Simulation summary

PBEsol gives EuC2 in I4/mmm, no. 139 (+3% biaxial (001) strain at constant perpendicular cell length) a magnetic moment of 2.26 μB per atom. As measured, unstrained EuC2 (C2/c) has a saturation moment per atom of 2.233 μB (ceramic, 2.5 K, vibrating sample magnetometry up to 14 T).
LDA gives Fe8Ga2AlZn in P-1, no. 2 a magnetic moment of 1.54 μB per atom.
PBEsol+U gives YFeB2O6 in R-3, no. 148 (remark: not the ground state) a magnetic moment of 0.50 μB per atom.
BLYP gives CoTaO3 in R-3, no. 148 (at the lattice parameters of CoVO3) a magnetic moment of 0.40 μB per atom.
PBEsol+SOC predicts that In2MnHgF6 in Fm-3m, no. 225 has a magnetic moment of 0.30 μB per atom.
rSCAN predicts that Heusler NbCo2Al in Fm-3m (-0.8% biaxial strain in the (001) plane) has a magnetic moment of 0.50 μB per atom. Experimentally, unstrained NbCo2Al (L2_1, Fm-3m) has a saturation moment per atom of 0.338 μB.
PBEsol predicts that Sc5Co4Ni in P4/mmm, no. 123 (ε_[100] = +2.4%, uniaxial) has a magnetic moment of 0.09 μB per atom.
r2SCAN predicts that PrSF in P4/nmm, no. 129 has a magnetic moment of 0.67 μB per atom.
AM05 predicts that Cu2Sb-type MnAlGe (ε_[001] = +1%, uniaxial) has a magnetic moment of 0.72 μB per atom. In the lab, unstrained MnAlGe (Cu2Sb type, P4/nmm) shows a saturation moment per atom of 0.567 μB.
r2SCAN gives GdCoGe3 in Fmm2, no. 42 a magnetic moment of 1.39 μB per atom.
r2SCAN+rVV10 predicts that Fe2CoMn2Ni in P4mm (on the lattice of Fe2CoPt2Ni) has a magnetic moment of 2.63 μB per atom.
r2SCAN gives B19 TiAu martensite a magnetic moment of 0.57 μB per atom.
HSE06 gives Heusler MnCo2Si in Fm-3m (+0.5% biaxial strain in the (001) plane) a magnetic moment of 1.27 μB per atom. Experimentally, unstrained MnCo2Si (Fm-3m) has a saturation moment per atom of 1.225 μB.
LDA gives FeRh3Al2 in P4/mmm, no. 123 (ε_[100] = -3%, uniaxial) a magnetic moment of 0.66 μB per atom.
LAK gives MnGaAl2 in I4/mmm a magnetic moment of 0.68 μB per atom.
r2SCAN predicts that ordered GdAs0.2Sb0.8 in I4/mmm, no. 139 (at the lattice parameters of Y5AsSb4) has a magnetic moment of 3.50 μB per atom.